First-principles data

formula  space group  system  functional  remark  highest zone-center phonon [cm-1]  experiment
Cu5ZnSe  P4/mmm  -  HSE  without LO-TO splitting  200  -
GeSi11C2  R3m  -1.6% uniaxial strain along [0001]  SevenNet-0 (machine-learned potential)  without LO-TO splitting  682  -
L12 Ni3Fe  Pm-3m  -2% uniaxial strain along [110]  SevenNet-0 (machine-learned potential)  without LO-TO splitting  301  -
smithsonite (ZnCO3)  -  at 6 GPa  r²SCAN  without LO-TO splitting  1444  ZnCO3 (R-3c) at ambient pressure: highest zone-centre phonon = 1408 cm⁻¹ (powder, Raman)
wurtzite BP  -  +1.6% uniaxial strain along [11-20], other dimensions held  PET-OMat-S (machine-learned potential)  without LO-TO splitting  789  unstrained BP (zinc blende, F-43m): highest zone-centre phonon = 794 cm⁻¹ (300 K, Raman scattering)
Ti5Ru  Cmmm  -  r²SCAN  without LO-TO splitting  263  -
Cd3ZnSe4  R3m  at 4 GPa  r²SCAN  without LO-TO splitting  241  -
SnZnTe2  R3m  at 1 GPa  LDA  without LO-TO splitting  210  -